- monoclinic SnSi5C6 (Cm): DFT (PBE) harmonic mean of the directional hole effective masses 0.490 m_0, Hill-averaged shear modulus GH 161.0 GPa, E_VRH 378.4 GPa, ν_VRH 0.175, empirical-model Hv 24.31 GPa
- tetragonal LiBeAs (P4/nmm), (110) in-plane biaxial strain of +0.75%: DFT (PBEsol) computed minimum direct band gap 1.264 eV
- Sm2Co12TlSn11 (P-6m2): DFT (PBE) cell volume per atom 16.9 A^3/atom
- In2TeSe, two-dimensional crystal, +2% equibiaxial in-plane strain: DFT (PBE) (remark: doubtful) CBM depth below vacuum 4.49 eV
- titanium dioxide(B) (C2/m), (001) in-plane biaxial strain of -0.8%: revPBE computed minimum direct band gap 2.958 eV; vs lab value: unstrained TiO2 (anatase, I41/amd): smallest direct gap = 3.5 eV
- B2 nickel monosilicide: SevenNet-l3i5 (machine-learned potential) (remark: without LO-TO splitting) highest-frequency Γ mode without LO–TO splitting 199 cm^-1; vs lab value: NiSi (Pnma): highest zone-centre phonon = 398 cm⁻¹ (film, Raman scattering at room temperature)
- rhombohedral BiSbSeTe2 (R3m), P = 3 GPa: HSE06@PBE (remark: doubtful: the gap is so narrow that the bands may be crossed or inverted) computed minimum direct band gap 0.039 eV
- cubic TiTaRuCu (F-43m), (001) in-plane biaxial strain of -2.4%: optB88-vdW near-Fermi-level density of states (DOS, window half-width ≈ 0.2 eV) 0.842 states/eV per atom, mean carrier speed at the Fermi energy 2.419 10⁵ m/s
- trigonal KEuPt2As2 (P-3m1): revPBE magnetic moment 1.09 μ_B/atom
- hexagonal In3I2Br (P-6m2): DFT (PBE) computed band gap Eg 1.09 eV
- trigonal SnPtS4 (P3m1): WC computed minimum direct band gap 1.397 eV
- trigonal HfTaN2 (P-3m1): DFT (PBE) cell volume per atom 11.5 A^3/atom
- Ga4Al2P3Sb3 (Pmm2): DFT (LDA) (remark: doubtful: the gap is so narrow that the bands may be inverted) harmonic mean of the directional hole effective masses 0.122 m_0
- orthorhombic TaRuIrCo (Pmmm), under uniaxial strain of -1.6% in the [100] direction: DFT (PBEsol) near-Fermi-level density of states (DOS, window half-width ≈ 0.2 eV) 0.903 states/eV per atom, mean carrier speed at the Fermi energy 3.764 10⁵ m/s, energy relative to the unstrained structure 2.837 meV atom⁻¹, uniaxial normal stress (compression negative) -3.960 GPa
- CuPt-type PtAg: EAM (force field) cell volume per atom 15.3 A^3/atom
- trigonal Ta4CN3 (P-3m1): DFT (PBEsol) density ρ 14.95 g/cm³, average nearest-neighbor distance ⟨dNN⟩ 2.182 Å, unit cell dimension a 3.047 Å, c-axis lattice parameter 10.74 Å, Ta-site bond length averaged over the 6 nearest neighbours 2.214 Å